Computed values

formula, theory, volume [Å3/atom], observed
beta-quartz SiO2, DFT (PBEsol), 13.8, volume 13.23 Å³/atom (diffraction)